Formula & Space group & Case & Method & Remark & Result & experiment \\
\hline
ordered MgS$_{0.5}$Te$_{0.5}$ & P3m1 & +2.4% biaxial strain in the (11-20) plane, other dimensions held & WC & - & theoretical lowest direct bandgap 1.202 eV & - \\
Cu$_{2}$SiO$_{3}$ & Cmc2$_{1}$ & - & DFT (PBE) & - & bulk modulus K 55 GPa & - \\
ZrSiC$_{2}$ & R3m & - & DFT-LDA & doubtful: the cell is unstable against strain in DFT & elastic stiffness c11 300.0 GPa; elastic stiffness c12 97.43 GPa; elastic stiffness c13 102.3 GPa; elastic stiffness c33 384.4 GPa; elastic stiffness c44 -17.87 GPa & - \\
WTaGe2Si2 & P4/mmm & - & DFT (PBEsol) & without LO-TO splitting & highest optical phonon frequency at Γ 407 cm-1 & - \\
Sr2HfZrO6 & P4/mcc & - & DFT (PBE) & - & V/N 14.1 Å^3/atom & - \\
ordered Ga$_{0.5}$Al$_{0.5}$N & Cm & - & DFT (PBEsol) & - & directionally averaged hole effective mass (harmonic mean) 0.508 m₀ & - \\
intermetallic Mn$_{2}$PtPd$_{5}$ & P4/mmm & - & AM05 & - & ΔH$_{f}$ -0.20 eV atom⁻¹ & - \\
intermetallic NbW$_{3}$Mo$_{2}$ & Amm2 & - & r2SCAN meta-GGA & - & V/N 16.2 Å^3/atom & - \\
hafnium titanium vanadium nitride (Hf$_{2}$Ti$_{2}$VN$_{5}$) & I4/mmm & +2% biaxial strain in the (001) plane & DFT-LDA & - & density of electronic states g(E) within roughly 0.2 eV on either side of the Fermi level 0.517 states/eV per atom & - \\
cubic perovskite sodium metaniobate & - & - & DFT-LDA & - & V/N 12.0 Å^3/atom & volume = 12.24 Å³/atom (diffraction) \\
In5N2As3 & R3m & -0.8% uniaxial strain along [0001] & r2SCAN meta-GGA & - & V/N 22.8 Å^3/atom & - \\
copper aluminum dioxide & R-3m & - & DFT (PBEsol) & without LO-TO splitting & highest optical phonon frequency at Γ 608 cm-1 & highest zone-centre phonon = 773 cm⁻¹ (delafossite 3R, powder, 300 K, Raman spectroscopy) \\
KMgScN2 & P-4m2 & - & r2SCAN meta-GGA & - & theoretical lowest direct bandgap 2.764 eV & - \\
ZrTe2 & P-3m1 & - & rev-vdW-DF2 & without LO-TO splitting & highest optical phonon frequency at Γ 211 cm-1 & - \\
paraelectric LiNbO3 & R-3c & - & SevenNet-0+D3(BJ) (machine-learned potential) & - & V/N 10.9 Å^3/atom & volume = 10.29 Å³/atom (diffraction) \\
CuMnO2 & P4/mmm & at 3 GPa & DFT (PBE) & - & density of electronic states g(E) within roughly 0.4 eV on either side of the Fermi level 0.386 states/eV per atom; maximum local spin moment 4.095 Bohr magnetons & CuMnO2 (triclinic low-temperature crednerite (C-1 setting), P-1) at ambient pressure: ordered moment = 3.03 μB (for Mn, 4 K, neutron powder diffraction) \\